First-principles data

AgAlSTe [I2₁2₁2₁]; DFT (PBEsol); theoretical direct gap Eg,dir 1.058 eV
CdI2-type SiS₂, ε_[11-20] = +2.25%, uniaxial; B3LYP; theoretical direct gap Eg,dir 3.361 eV
BaSbO₃ [R-3]; HSE06 hybrid DFT; theoretical direct gap Eg,dir 2.833 eV [expt.: BaSbO3 (breathing-distorted cubic perovskite, Fm-3m): smallest direct gap 2.54 eV (powder, 300 K, diffuse reflectance spectroscopy)]
ordered Cd₀.₇₅Hg₀.₂₅Te [R3m], ε_[1-100] = +0.75%, uniaxial; GW (G₀W₀@HSE06); theoretical direct gap Eg,dir 1.029 eV [expt.: Cd0.75Hg0.25Te (alloy, F-43m): optical gap 1.15 eV (film, electrodeposited as x = 0.72, annealed at 300 C with Hg loss, optical absorption)]
Ba₂LaTaO₆ [R-3], -2.4% isotropic strain within the (10-10) plane; DFT (PBEsol); theoretical direct gap Eg,dir 3.724 eV
F [Cmce]; HSE06+D3; theoretical direct gap Eg,dir 6.551 eV
TiNH [F-43m]; HSE06 hybrid DFT; theoretical direct gap Eg,dir 1.417 eV
SbOF [R-3m]; DFT-LDA; theoretical direct gap Eg,dir 3.393 eV